First-principles data

formula; symmetry; case; functional; result; experiment
ordered AlP0.5Sb0.5; R3m, rhombohedral; under 2 GPa pressure; PBE; "shear modulus (Hill average) 37.10 GPa; Young's modulus (Hill average) 94.30 GPa; elastic constant C11 123.6 GPa; elastic constant C12 42.51 GPa; elastic constant C13 36.91 GPa"; -
Pt3NiGe2Si2; Pm, monoclinic; (100) biaxial strain, ε_∥ = +3%, ε_⊥ = 0; PBEsol; "density of states within about 0.2 eV of the Fermi level 0.344 states/eV per atom; energy relative to the unstrained cell 26.63 meV/atom; mean in-plane stress, positive in tension 8.780 GPa"; -
InGaN2; R-3m; -; PBE+D4; volume 11 Å³/atom; -
ReSSe; P-3m1, trigonal; -; vdW-DF-cx; calculated band gap 0.0 eV; ReSSe (alloy, P-1): optical gap = 1.39 eV (exciton peak in optical absorption)
CuBe4P3; P-6m2, hexagonal; under 1 GPa pressure; PET-OMat-S (machine-learned potential); volume 13 Å³/atom; -
Mg5ZnO6; P2/m, monoclinic; -; PET-OMat-S (machine-learned potential); volume 10 Å³/atom; -
ordered Sc0.8Al0.2N; R-3m, rhombohedral; -; PBE; "shear modulus (Hill average) 145.7 GPa; Young's modulus (Hill average) 353.6 GPa; elastic constant C11 412.3 GPa; elastic constant C12 115.2 GPa; elastic constant C13 88.06 GPa"; -
ordered AlSb0.25P0.75; P-43m, cubic; -; PBEsol; "Poisson's ratio (Hill average) 0.276; Vickers hardness (empirical estimate) 6.049 GPa; longitudinal speed of sound in a polycrystal 6.587 km/s; transverse speed of sound in a polycrystal 3.665 km/s; elastic Debye temperature 430.7 K"; -